skippenite (Bi2Se2Te), substitutional Lu impurity at the Bi site (Lu_Bi), 12.5% Lu
functional: HISS+SOC
theoretical largest eigenvalue gap in the neighborhood of the Fermi level: 0.708 eV
theoretical energy gap between occupied and unoccupied states: 0.708 eV
observed: undoped Bi2Se2Te (alloy, R-3m): band gap = 0.25 eV (ARPES at 10-80 K)

AgSe2O5 (#2), neutral vacant Se site (Va_Se) (site 2 of 2), 32-atom cell, from the pure elements
functional: r2SCAN+D3(BJ)
remark: doubtful: it includes the strain energy of another functional's geometry
formation enthalpy: 3.96 eV

BaNiGe (#62), substitutional In impurity at the Ge site (In_Ge), 1 in 8
functional: GGA-PBEsol
N(E) within ~0.4 eV of EF: 0.606 states/eV per atom

(1 0 0) BaCaCuO3 surface (#12), 12.4 Å film
functional: r2SCAN+D3(BJ)-ATM
specific surface energy: 0.75 J m-2

Cd3Zn3Te2S2Se2 (#8)
functional: PBEsol+D3(BJ)
remark: doubtful: it includes the strain energy of another functional's geometry
enthalpy of mixing ΔH_mix from the Cm end members Cd3Zn3S4Se2 and Cd3Zn3Te4Se2: 18.87 meV/atom

Ti4SiC2As (P-6m2)
functional: SevenNet-l3i5 (machine-learned potential)
second-order elastic constant C44: 77.95 GPa
Poisson's ratio (Voigt–Reuss–Hill average): 0.281
longitudinal wave speed cL in a polycrystal: 6.821 km/s
transverse wave speed cT in a polycrystalline solid: 3.762 km/s
elastic-constant Debye temperature TD: 529.0 K

TaNb2Mo2W6 (#8)
functional: r2SCAN+rVV10
remark: doubtful: it includes the strain energy of another functional's geometry
enthalpy of mixing ΔH_mix from the C2/m end members TaNb2W8 and TaNb2Mo8: -2.740 meV/atom

(1 0 0) Nb3Al2 surface (#127), 13.9 Å film
functional: r2SCAN meta-GGA
theoretical E_gap: 0.00 eV